Crystal  Symmetry  System  Functional  Remark  Result  observed
Zn3Ag  Cmmm  -  DFT-PBEsol  -  density of states within about 0.2 eV of the Fermi level 0.253 states/eV per atom; mean Fermi velocity 10.76 10⁵ m/s  -
Sr2In2O5  P4/mmm  -  MS2  doubtful: it includes the strain energy of another functional's geometry  formation energy -2.07 eV per atom  -
titanium vanadium germanide (TiVGe4)  F222, orthorhombic  -  DFT-HSE06  -  bulk modulus 140 GPa  -
TiPdGe  P-62m  +1% uniaxial strain along [11-20], other dimensions held  PET-OMat-S (machine-learned potential)  without LO-TO splitting  highest zone-center phonon frequency 240 cm⁻¹  -
rocksalt YAs  Fm-3m, cubic  -  DFT-PBEsol  -  volume 23.7 Å³ per atom  volume 24.21 Å³/atom (diffraction)
copper zinc hafnium selenide (Cu2ZnHfSe4)  I-42m, tetragonal  -  MACE-MPA-0 (machine-learned potential)  -  volume 23.7 Å³ per atom  -
strontium zinc silicide (SrZnSi)  P6_3/mmc, hexagonal  -  MS-PBEl  -  formation energy -0.38 eV per atom  -
wurtzite AlN  -  shear strain of +2.25% between the [0001] and [1-100] directions  DFT-r2SCAN  -  mean distance to the nearest neighbour 1.883 Å; shortest distance from Al to its first shell of neighbours 1.882 Å; longest distance from Al to its first shell of neighbours 1.899 Å  -